DFT results

MACE-MPA-0 (machine-learned potential) run on tetragonal WO3 (P4/ncc), +2% biaxial strain in the (001) plane finished: volume = 14.8 Å³/atom; vs experiment: unstrained WO3 (P4/ncc): volume 13.74 Å³/atom (diffraction)
PET-MAD-S 1.6 (machine-learned potential) run on Nb3Cu (Cmmm) (remark: without LO-TO splitting) finished: top optical phonon = 220 cm-1